{"formula": "SnFBr", "sg": "C2/m", "case": "at p = 6 GPa", "xc": "DD-PBE0", "calculated band gap [eV]": 2.88}
{"formula": "HRhS2", "sg": "Pmn21", "case": "biaxially strained by -2% in the (010) plane", "xc": "BEEF-vdW", "energy relative to the unstrained cell [meV/atom]": 6.913, "mean in-plane stress, positive in tension [GPa]": -3.172}
{"formula": "CsRbS", "sg": "P42/mmc", "xc": "DFT-PBEsol", "bulk modulus [GPa]": 16}
{"formula": "Au3Al", "sg": "Imm2", "xc": "DFT-PBEsol", "remark": "doubtful", "volume [Å³ per atom]": 16.5}
{"formula": "aluminum antimonide (AlSb)", "case": "biaxially strained by -1.2% in the (001) plane", "xc": "PET-MAD-S 1.6 (machine-learned potential)", "remark": "without LO-TO splitting", "top optical phonon [cm⁻¹]": 309, "experiment": "unstrained AlSb (F-43m): highest zone-centre phonon 319 cm⁻¹ (infrared reststrahlen reflectivity)"}
{"formula": "intermetallic Ir3RhIn4", "sg": "Im-3m", "xc": "DFT-PBEsol", "remark": "doubtful: the cell and its end members may not have kept one structure", "energy of mixing from RhIn and IrIn in the Pm-3m structure [meV/atom]": -3.049}
{"formula": "cobalt digermanide (CoGe2)", "sg": "Pnnm", "xc": "LAK", "remark": "doubtful: it includes the strain energy of another functional's geometry", "energy relative to the I4/mcm structure [meV/atom]": 23.47}
{"formula": "Na2TlInBr4", "sg": "P2/m", "case": "+1.5% uniaxial strain along [100]", "xc": "DFT-HSE06", "longest distance from Br to its first shell of neighbours [Å]": 3.349, "mean transverse strain [%]": -0.464}
{"formula": "YCu5", "sg": "F-43m", "xc": "DFT-PBEsol", "electron-phonon coupling constant λ": 0.321, "electrons' mean free path at 300 K [nm]": 6.429}
{"formula": "ordered Ba0.5Sr0.5PdSiGe2", "sg": "Amm2", "xc": "WC", "density of states within about 0.4 eV of the Fermi level [states/eV per atom]": 0.347, "energy of mixing from BaPdSiGe2 and SrPdSiGe2 in the I4mm structure [meV/atom]": 1.992}
{"formula": "CdC2N2Se2", "sg": "C2/c", "xc": "DFT-PBEsol", "mean electron mass [electron masses]": 1.23}
{"formula": "intermetallic Rh2CuPb", "sg": "Fm-3m", "xc": "HSEsol+SOC", "calculated band gap [eV]": 0.00}